Simulation summary

| Crystal | Symmetry | Case | Theory | Calculated band gap [eV] | lab value |
|---|---|---|---|---|---|
| CuZnO2 | P3m1 | at p = 12 GPa | r²SCAN+rVV10 | 0.00 | - |
| LiCr3O8 | Pnnm | spins ferromagnetic | B3LYP | 2.98 | - |
| Ga2AlN3 | Cm | +0.75% biaxial strain in the (001) plane | PBEsol+D3 | 2.39 | Ga2AlN3 (alloy, P63mc): band gap = 4.09 eV (film, photoluminescence peak) |
| MoIrSiGe | Pmm2 | at p = 9 GPa | WC | 0.00 | - |
| Mn2AlBi | Pmn21 | - | DFT (PBE) | 0.00 | - |
| ordered Ga0.75Al0.25N | C2/m | - | hybrid DFT (HSE06) | 2.64 | Ga0.75Al0.25N (alloy, amorphous): optical gap = 4.1 eV (film, from transmission cutoff near 300 nm, UV-visible transmission) |
| PtNi3Ga4 | R3 | (0001) in-plane biaxial strain of +1.5% | MS2 | 0.00 | - |
| W3MoS4Se4 | P3m1 | - | HSEsol | 1.22 | - |
| Ta2MoCd | Fm-3m | - | DFT-LDA | 0.00 | - |
| PbZnSSe | R3m | - | HSE06@PBE | 1.40 | - |
| WMo3S2Se6 | Cm | (100) in-plane biaxial strain of -4.5% | HSE06+D3(BJ)-ATM | 1.48 | - |
| BaLiAgGeSe4 | I-4 | under uniaxial strain of +1% in the [001] direction | DFT (r2SCAN) | 1.20 | - |